DFT results

## Al
PBEsol results
a-axis length: 4.019 Å
volumetric mass density: 2.761 g/cm3
mean NN distance: 2.842 Å
measured: a = 4.049 Å (298 K), density 2.698 g/cm³ (fcc, 298 K)

## MoSSe (P-6m2), +0.75% biaxial strain in the (0001) plane
B3LYP results
calculated energy gap: 1.40 eV
measured: MoSSe (P3m1): optical gap 1.78 eV (film, 1 layer, 0 K, photoluminescence of the neutral exciton)

## Co₅Cu (P6̄2m, No. 189), +3.6% [11̄00] uniaxial strain
PBEsol results
remark: doubtful
uniaxial stress (tension positive): 8.181 GPa

## CdI2-type HfSe₂
LDA results
lowest zone-center optical phonon frequency (negative if imaginary): 98.01 cm⁻¹

## In₃GaSe₄ (P3m1, No. 156), +1.5% [11̄00] uniaxial strain
PBE+D3(BJ) results
average Poisson strain: -0.366 %

## CdHg₃Se₂Te₂ (Pm, No. 6), under biaxial strain of -2.4% in the (001) plane
Stillinger-Weber (force field) results
mean atomic volume: 29.9 Å³ per atom

## rhombohedral perovskite CsGeBr₃
GW (G0W0 from PBE) results
calculated energy gap: 2.67 eV

## W₃MoC₄ (Imm2, No. 44), +0.75% [100] uniaxial strain
PBEsol results
density of states N(E) averaged over approximately EF ± 0.2 eV: 0.165 states/eV per atom
strain energy per atom: 0.889 meV per atom
uniaxial stress (tension positive): 4.503 GPa

## ScYAl₂O₆ (R32, No. 155)
MACE-MPA-0 (machine-learned potential) results
remark: without LO-TO splitting
highest phonon wavenumber at q = 0 (without LO–TO splitting): 749 cm⁻¹

## Ag
PBE results
compression modulus: 92 GPa
measured: bulk modulus 103.6 GPa (single crystal, from (C11+2C12)/3, ultrasonic)

## Cs2NbF6 (P-3m1)
PBEsol results
mean atomic volume: 18.9 Å³ per atom
measured: volume 19.50 Å³/atom (293 K, diffraction)

## Cd₃SeTe₂ (I4̄m2, No. 119), -1.2% [100] uniaxial strain
PET-OMAD-S (machine-learned potential) results
mean atomic volume: 32.0 Å³ per atom

## LaGa2 (P6/mmm), +1% biaxial strain in the (0001) plane, other dimensions held
PBE results
density of states N(E) averaged over approximately EF ± 0.2 eV: 0.535 states/eV per atom
average band velocity magnitude at EF: 4.702 10⁵ m/s
strain energy per atom: 2.447 meV per atom
mean in-plane stress (negative in compression): 1.808 GPa

## AlGaPSb (Pm, No. 6)
PBEsol results
mean Sb-site bond distance (CN = 4): 2.626 Å

## CdPbSTe (R3m, No. 160)
r2SCAN results
calculated energy gap: 0.54 eV

## Y₄PO₄Cl (C2/m, No. 12)
PBE results
mean P-site bond distance (CN = 4): 2.952 Å

## Sc2O3 (R-3c)
LDA results
lowest zone-center optical phonon frequency (negative if imaginary): 213.7 cm⁻¹

## Cd3In2GeO8 (Cm), +2.25% biaxial strain in the (001) plane
PBE results
mean atomic volume: 14.2 Å³ per atom

## HfSi2N4 (Imma), on the lattice of GeSi2N4
GFN1-xTB (tight binding) results
remark: doubtful
electron effective mass: 0.97 m_0

## AgCu2Sn (Pmn21), +1% biaxial strain in the (001) plane
LDA results
density of states N(E) averaged over approximately EF ± 0.2 eV: 0.287 states/eV per atom

## MnCdSn₂O₆ (R3, No. 146), in the CaCdSn₂O₆ lattice
PBEsol results
net spin moment: 0.50 μB per atom

## LaYAl₂O₆ (I4̄2m, No. 121), under biaxial strain of -0.5% in the (001) plane
rSCAN results
calculated direct band gap: 4.113 eV

## GeHf3O8 (P3)
HSE06@PBE results
calculated energy gap: 6.20 eV

## Ni₄AgAuSn₂ (P4/mmm, No. 123), under biaxial strain of +1.5% in the (001) plane
PBE results
density of states N(E) averaged over approximately EF ± 0.2 eV: 0.576 states/eV per atom
strain energy per atom: 0.697 meV per atom
mean in-plane stress (negative in compression): 0.662 GPa